| Formula | Space group | System | Method | Remark | Result | measured |
|---|---|---|---|---|---|---|
| ordered Mg$_{0.4}$Cd$_{0.2}$Zn$_{0.4}$Se | R3m, No. 160 | +1.5% biaxial strain in the (0001) plane | r²SCAN | without LO-TO splitting | highest-frequency Γ mode without LO–TO splitting 317 cm^-1 | - |
| GaAl$_2$N$_2$P | P3m1, No. 156 | - | DFT-LDA | - | mean density of states in a window of roughly ±0.2 eV centred on E$_F$ 0.091 states/eV per atom | - |
| intermetallic Ti$_2$CuPdGa$_2$ | P$\bar{6}$m2, No. 187 | - | PET-OMAD-S (machine-learned potential) | - | lowest zone-center optical phonon frequency (negative if imaginary) 85.54 cm^-1 | - |
| BaSrBiF | P4/nmm | - | GGA-PBEsol | - | B$_0$ 29 GPa | - |
| CGe$_2$Pb$_5$ | I$\bar{4}$2m, No. 121 | - | HSE | - | cell volume per atom 30 Å³/atom | - |
| Hf3Ni2Cu | P4/mmm | - | r²SCAN | - | lowest zone-center optical phonon frequency (negative if imaginary) 52.62 cm^-1 | - |
| intermetallic Zr$_6$AlSn | P4/mmm, No. 123 | - | optB88-vdW | - | theoretical band gap 0.0 eV | - |
| Ti2NbAu | Fm-3m | - | SevenNet-0 (machine-learned potential) | - | lowest zone-center optical phonon frequency (negative if imaginary) 103.1 cm^-1 | - |
| intermetallic RbKNaBi | F$\bar{4}$3m, No. 216 | - | DFT-LDA | - | lowest zone-center optical phonon frequency (negative if imaginary) 61.32 cm^-1 | - |
| W$_2$TiSi$_2$C$_5$ | R3m, No. 160 | +2% uniaxial strain along [0001] | r²SCAN | without LO-TO splitting | highest-frequency Γ mode without LO–TO splitting 765 cm^-1 | - |
| intermetallic Cu$_5$Sn | C2, No. 5 | - | r2SCAN+SOC | - | theoretical band gap 0.0 eV | Cu5Sn (phase not stated): band gap = 0 eV (metallic, no gap) |
| SnSb$_2$Te$_4$ | R$\bar{3}$m, No. 166 | -1% uniaxial strain along [1-100] | r2SCAN+rVV10 | - | cell volume per atom 33 Å³/atom | unstrained SnSb2Te4 (R-3m): volume = 31.94 Å³/atom (diffraction) |
| CaBiS$_2$Br | C2/m, No. 12 | +3% biaxial strain in the (010) plane | MACE-MPA-0 (machine-learned potential) | - | strain energy 7.317 meV/atom; mean in-plane stress (negative in compression) 1.256 GPa | - |
| La$_4$NAsSb$_2$ | P2/m, No. 10 | - | PET-OMAD-S (machine-learned potential) | - | E$_f$ -1.1 eV per atom | - |
| intermetallic TiAgSn | F$\bar{4}$3m, No. 216 | - | HSE | not the ground state | mean density of states in a window of roughly ±0.2 eV centred on E$_F$ 0.893 states/eV per atom; electron spin polarization in an energy window around E$_F$ 92.50 %; elastic constant C$_{11}$ -12.61 GPa; elastic constant C$_{12}$ 145.1 GPa; elastic constant C$_{44}$ 48.42 GPa; largest local spin magnetic moment μ$_{spin}$ 0.970 Bohr magnetons | - |
| calcium indium oxide CaIn$_2$O$_4$ | P2$_1$/m, No. 11 | - | DFT-LDA | - | cell volume per atom 14 Å³/atom | - |